First-principles data

vdW-DF-C09 predicts that orthorhombic TiNb₇N₈ (space group No. 47) has a volume per atom of 10 Å^3/atom. PBEsol gives orthorhombic NbTi₃Si₂Ge₂ (space group No. 47) ([001] axis strained uniaxially by +2%) a density of states N(E) averaged over approximately EF ± 0.2 eV of 0.634 states/eV per atom, a strain energy of 2.397 meV atom⁻¹ and a tension-positive uniaxial stress of 2.493 GPa. WC gives tetragonal La₂RuAlO₆ (space group No. 123) (at 12 GPa) a density of states N(E) averaged over approximately EF ± 0.2 eV of 0.329 states/eV per atom. rVV10 gives alpha-tin monoxide (space group No. 129) a volume per atom of 19 Å^3/atom. Experimentally, it has a volume of 18.13 Å³/atom (296 K, diffraction). HSE06 predicts that trigonal CrNiSe₂ (space group No. 164) (at 7.5 GPa) has a total magnetic moment per atom of 0.5 μ_B/atom. RPBE predicts that cubic aluminum nitride (space group No. 216) ([001] axis strained uniaxially by +2%) has a volume per atom of 11 Å^3/atom. Measurements on unstrained AlN (P63mc) find a volume of 10.43 Å³/atom (diffraction). PBE+D3(BJ) gives VSnS4 (space group P3m1) (-1.5% biaxial strain in the (0001) plane) a total magnetic moment per atom of 0.2 μ_B/atom. PBE predicts that hexagonal V₂SiN₂S₂ (space group No. 187) (-2.4% biaxial strain in (0001), no Poisson relaxation) has a mean nearest-neighbor separation of 2.049 Å, a minimum distance from N to its nearest neighbors of 1.702 Å and a longest N–X distance (X = first-shell neighbor) of 2.134 Å. MACE-MPA-0 (machine-learned potential) predicts that rhombohedral MgZn₄S₄Se (space group No. 160) has an elastic stiffness coefficient c44 of 23.20 GPa, a polycrystalline Poisson's ratio ν (Hill average) of 0.311, a vL (polycrystal) of 5.135 km s⁻¹, an isotropic aggregate VS of 2.691 km s⁻¹ and a Debye characteristic temperature from elastic data of 322.1 K. PBE+U gives monoclinic Na₅VO₅ (space group No. 15) a largest single-site spin moment (m_max) of 0.000 μ_B. PBEsol predicts that monoclinic ZrGeSi₄O₁₂ (space group No. 5) has an effective mass of electrons of 0.63 m_e. PBE+D3(BJ) predicts that rhombohedral Ta₂Mo₂O₁₁ (space group No. 166) ([11-20] axis strained uniaxially by +2.25%) has a theoretical bandgap energy of 2.6 eV.